Computed values

According to DFT-LDA, α-Co has a volume of 10 Å³/atom. Measurements on Co (P63/mmc) find a volume of 11.07 Å³/atom (diffraction). At the PBE+U level, F$_2$Mn$_2$O$_5$Sr$_3$ (I4/mmm, no. 139) shows a volume of 14 Å³/atom. According to MACE-MPA-0 (machine-learned potential), AsNi$_6$P$_3$Sc (P$\bar{6}$m2, no. 187) has a volume of 12 Å³/atom. According to MACE-MPA-0 (machine-learned potential), Ba2GaTaO6 (P4/mmm) has a volume of 14 Å³/atom. At the PET-OMAD-S (machine-learned potential) level, AlInN$_3$Sc (P3m1, no. 156) (under biaxial strain of -1% in the (0001) plane) shows a volume of 10 Å³/atom. According to PET-OMAD-S (machine-learned potential), B2 RuTi has a volume of 14 Å³/atom. In the lab, it shows a volume of 14.47 Å³/atom (diffraction). According to MACE-MPA-0 (machine-learned potential), W3MoO12 (P4) (-0.75% biaxial strain in the (001) plane) has a volume of 14 Å³/atom. At the RPBE level, BNi (P6$_3$/mmc, no. 194) (under biaxial strain of +1% in the (0001) plane) shows a volume of 9 Å³/atom. Measurements on unstrained BNi (Cmcm) find a volume of 8.02 Å³/atom (diffraction). At the rigid-ion Morse (force field) level, ordered Ge$_{0.25}$Si$_{0.75}$O$_2$ (Immm, no. 71) (under an applied pressure of 6 GPa) shows a volume of 8 Å³/atom. According to DFT (PBE), rock-salt AlN (under an applied pressure of 3 GPa) has a volume of 8 Å³/atom. In experiments on AlN (P63mc) at ambient pressure, the volume is 10.43 Å³/atom (diffraction). According to DFT (PBEsol), Y6ScAlN8 (C2/m) has a volume of 13 Å³/atom. At the DFT (PBEsol) level, calcite-type BO$_3$V (R$\bar{3}$c, no. 167) shows a volume of 9 Å³/atom. Measurements on it find a volume of 8.64 Å³/atom (diffraction).